DFT results

With PBE, we obtain for orthorhombic SrH2 (biaxial ε∥ = -1.2%, (001) plane) a hole eff. mass (directional harmonic avg.) of 3.243 mₑ, an E_strained − E_unstrained of 1.149 meV atom⁻¹ and a mean in-plane stress σ∥ (positive = tensile) of -0.920 GPa.
Calculations on rutile VO2 in P42/mnm (at 3 GPa) with CHGNet 0.3.0 (machine-learned potential) yield an enthalpy relative to anatase of -32.21 meV atom⁻¹.
With PET-OMat-S (machine-learned potential), we obtain for spinel Y2CdS4 (biaxial ε∥ = +1.5%, (001) plane) a cell volume per atom of 26.0 Å^3/atom.
Calculations on CdGeN2 in P3m1 with SCAN yield a N(E) within ~0.2 eV of EF of 0.117 states/eV per atom.
Calculations on MgGeO2 in P3m1, #156 with HSE06@PBE yield a theoretical energy band gap of 1.72 eV.
With LDA, we obtain for PbGe3 in P3m1 an E_form of 0.18 eV per atom.
With PBEsol, we obtain for Hf3Co3Ge2Si in P-6, #174 a N(E) within ~0.2 eV of EF of 0.664 states/eV per atom, a spin polarization ratio near the Fermi energy of 0.45 % and a maximum spin magnetic moment on a single atom of 0.094 Bohr magnetons.
Calculations on 3R-NbS2 in R3m with PBE+D3(BJ) yield a bulk elastic modulus of 57 GPa. Measurements on it find a bulk modulus of 57 GPa (3-layer polytype, powder X-ray diffraction in a diamond anvil cell to 14 GPa).